DFT results

MgPd in Pm-3m, lattice fixed to that of MgAg by PBEsol → calculated band-gap energy 0.0 eV
LiPtY2 in Fm-3m by WC → atomic volume 21 A^3/atom
Cl6NiRu, two-dimensional (2D) nanosheet by PBE → calculated band-gap energy 0.4 eV
N2SnZn in P-6m2 by r2SCAN+D3(BJ) → mass density 6.042 g cm⁻³, mean NN distance 1.981 Å, lattice parameter along the a axis 3.431 Å, lattice parameter c 5.718 Å, average distance from the Sn site to its 3 nearest neighbors 1.981 Å
cubic LaTiO3 in Pm-3m, at 4 GPa by PBEsol+SOC → calculated band-gap energy 0.0 eV; vs measured: LaTiO3 (phase not stated) at ambient pressure: band gap = 0.2 eV (Mott insulating phase, approximate)
ordered In0.5Al0.5N in R3m, -0.8% [0001] uniaxial strain by PBE → conduction-band effective mass 0.11 m_0
Sb2Se2Te in R-3m, +2% (0001) biaxial strain, out-of-plane dimension fixed by PBE+D3(BJ) (remark: without LO-TO splitting) → highest Γ-point phonon frequency 183 cm^-1
3C-CGe, (110) biaxial strain, ε = -0.75% by WC → atomic volume 12 A^3/atom
AlPd in R-3m by AM05 → atomic volume 14 A^3/atom
NbP4Ta2W in P3m1 by PBE → average DOS within approximately ±0.2 eV of the Fermi level 0.296 states/eV per atom
wurtzite CSi, +2.25% [0001]/[1-100] shear strain by PBEsol → wavenumber of the lowest-lying optical phonon at the Brillouin zone centre (negative if imaginary) 253.3 cm^-1, average ε_∞ 7.136, isotropically averaged refractive index n(λ → ∞) 2.671; vs measured: unstrained CSi (2H, P63mc): refractive index = 2.6686 (at 500 nm); unstrained CSi (P63mc): electronic permittivity = 6.84 (along c, long-wavelength limit of Cauchy fit to measured indices)
Cl2F2Ti in Cmmm by LDA (remark: doubtful) → conduction-band effective mass 1.36 m_0
Ga5AlP6 in Cm by GFN1-xTB (tight binding) → atomic volume 22 A^3/atom
CsF3Mg in Pm-3m by PBE → conduction-band effective mass 0.44 m_0
BaMnSb2 in I4/mmm, +1.5% uniaxial deformation along [001], cell otherwise fixed by PBEsol → largest single-site spin moment (m_max) 3.634 μB, E_strained − E_unstrained 1.205 meV per atom, uniaxial stress σ (positive in tension) 0.888 GPa; vs measured: BaMnSb2 (I4/mmm): ordered moment = 3.95 μB (for Mn, at 4 K, by neutron diffraction, on a single crystal)
B2 CeMg by LDA (remark: doubtful) → average DOS within approximately ±0.2 eV of the Fermi level 3.515 states/eV per atom, electron spin polarization in an energy window around E_F 63.09 %
CdPd6Au in P4/mmm by SevenNet-0 (machine-learned potential) → wavenumber of the lowest-lying optical phonon at the Brillouin zone centre (negative if imaginary) 66.86 cm^-1
S2Se6SiSn3 in P-3m1 by PET-OMAD-S+D3(BJ) (machine-learned potential) → single-crystal elastic constant C44 15.90 GPa, ν (Hill average) 0.283
CdHgTe2 in P4/mmm by TPSS → average DOS within approximately ±0.4 eV of the Fermi level 0.397 states/eV per atom
ordered Sn0.5Ge3.5Pb3 in C2 by PBEsol → heat of formation 0.2 eV per atom
Hf2TiN3 in C2/m, -2% uniaxial strain along [001] by PBEsol → average DOS within approximately ±0.4 eV of the Fermi level 0.334 states/eV per atom, E_strained − E_unstrained 5.600 meV per atom, uniaxial stress σ (positive in tension) -8.401 GPa
C5TaV4 in I4/mmm by MS2 → calculated band-gap energy 0.0 eV
AgCu4 in C2/m, (100) biaxial strain, ε = +2% by r2SCAN → first-shell Ag bond distance (max.) 2.734 Å
SrPbIr2O6 in Pmn21 by SevenNet-l3i5 (machine-learned potential) → bulk elastic modulus 174 GPa
Al3W in I4/mmm by PBE → atomic volume 15 A^3/atom
Al2PAs in R3m, +1.2% biaxial strain in the (0001) plane by PBEsol → atomic volume 22 A^3/atom
AlCrO6Sr3 in R-3c by r2SCAN → calculated lowest unoccupied minus highest occupied band energy on the Brillouin-zone sampling grid (can exceed the band gap, 0 if smaller than 0.1 eV) 3.41 eV
AlAsBiIn in Pm by revPBE+D3(BJ) → wavenumber of the lowest-lying optical phonon at the Brillouin zone centre (negative if imaginary) 34.74 cm^-1
Cd3ZnS4 in Cm, +1.2% uniaxial strain along [100] by HSE06@PBE → calculated band-gap energy 2.2 eV
Al5Nb in R-3c by PET-OMat-S (machine-learned potential) → bulk elastic modulus 105 GPa
In2N5Sc2Y in Cmcm by PBEsol → directionally averaged hole effective mass (harmonic mean) 0.362 m_0, energy relative to the I4mm ordering -1.591 meV per atom
InSi in I-4m2 by PBEsol → atomic volume 21 A^3/atom